DFT results

Crystal & Space group & System & Theory & Remark & Result & observed \\
\hline
rock-salt SnSb & - & -1% axial strain in the [001] direction & DFT-r2SCAN & - & mean atomic volume 28.7 Å³/atom & unstrained SnSb (Fm-3m): volume 28.79 Å³/atom (diffraction) \\
ordered Hf0.5Zr0.5O2 & P-4m2 & - & DFT (LDA) & - & mean atomic volume 10.6 Å³/atom & - \\
HfSnS4 & P-3m1 & +0.5% axial strain in the [11-20] direction & PET-OMat-S+D3(BJ) (machine-learned potential) & - & mean atomic volume 22.1 Å³/atom & - \\
ordered ZnS0.5Se0.5 & P3m1 & (0001) biaxial strain, ε = -3% & PET-OMat-S (machine-learned potential) & - & mean atomic volume 21.0 Å³/atom & - \\
HfSnTe4 & Imma & - & DFT (LDA) & - & DOS within ~0.4 eV of E_F 0.508 states/eV per atom & - \\
ordered SnS0.5Se0.5 & Pmn21 & at 6 GPa & DFT (LDA) & - & lowest ω_opt(Γ) (< 0 if imaginary) 38.67 cm⁻¹ & - \\
BN & P-6m2 & - & GFN1-xTB (tight binding) & - & lowest ω_opt(Γ) (< 0 if imaginary) 10.74 cm⁻¹ & - \\
TiP2S6 & Fdd2 & - & DFT (LDA) & doubtful: it relaxed to a cell whose proportions differ from the given one's by over 8% & mean atomic volume 23.4 Å³/atom & volume 24.13 Å³/atom (diffraction) \\
ordered Ta1.5Nb0.5O5 & Pm & at 20 GPa & DFT-PBEsol & - & mean atomic volume 12.7 Å³/atom & - \\
ZrHfSiO6 & P2 & - & DFT-HSE06 & - & calculated energy gap 6.27 eV & - \\
Sr3EuSi8 & R32 & - & DFT-HSE06 & - & largest local spin magnetic moment μ_spin 6.937 μ_B & - \\
Au2SrSnO4 & P-3m1 & (10-10) biaxial strain, ε = +3.6% & DFT-PBEsol & doubtful: the average over energy may be far from the value at the Fermi level itself, and can even change the other way & DOS within ~0.2 eV of E_F 0.709 states/eV per atom & - \\